Computed values

r2SCAN+D3(BJ) predicts that BaRaCaWO6 [F-43m, cubic] (remark: doubtful) has a harmonic average of the effective mass of holes over crystal directions of 2.105 m_e.
DFT-HSE06 predicts that MnCu2SnTe3Se [Cm, monoclinic] has a formation enthalpy of -0.42 eV per atom.
DFT-HSE06 predicts that AgScTe2 [P-4m2, tetragonal] has a computed Eg (direct) of 2.607 eV.
DFT-HSE06 predicts that zircon-type YVO4 has a computed Eg of 4.59 eV. In experiments on it, the band gap is 3.78 eV (optical absorption).
DFT-r2SCAN predicts that Ti2InC [R3m, rhombohedral] has a wavenumber of the lowest-lying optical phonon at the Brillouin zone centre (negative if imaginary) of 92.68 cm⁻¹.
PET-OMat-S (machine-learned potential) gives SrSnS2 [R-3m, rhombohedral] a Voigt–Reuss–Hill shear modulus of 28.78 GPa, a Young's modulus (Voigt–Reuss–Hill average) of 72.53 GPa, an elastic stiffness c11 of 84.69 GPa, an elastic stiffness c12 of 27.45 GPa, an elastic stiffness c13 of 37.65 GPa and an elastic stiffness c33 of 78.85 GPa.
PET-MAD-S 1.6+D3(BJ) (machine-learned potential) predicts that SrCa2NAs [P4/mmm, tetragonal] has a wavenumber of the lowest-lying optical phonon at the Brillouin zone centre (negative if imaginary) of 58.88 cm⁻¹.
SevenNet-l3i5 (machine-learned potential) gives Cs2SrPbBi2 [P-4m2, tetragonal] (remark: doubtful: it relaxed to a cell whose proportions differ from the given one's by over 8%) a wavenumber of the lowest-lying optical phonon at the Brillouin zone centre (negative if imaginary) of 22.20 cm⁻¹.
vdW-DF3-opt1 gives CaAgTeI [R-3m, rhombohedral] a computed Eg (direct) of 1.905 eV.
r2SCAN+SOC gives La2PdCuGe2 [P-6m2, hexagonal] (at 1.5 gigapascals) a DOS near EF (about ±0.2 eV) of 0.510 states/eV per atom.
DFT-HSE06 gives Mg2Zn2S3Te [Amm2, orthorhombic] a formation enthalpy of -1.10 eV per atom.
r2SCAN+rVV10 gives ZrRu2N3 [P4/mmm, tetragonal] a cell volume per atom of 10.6 Å3/atom.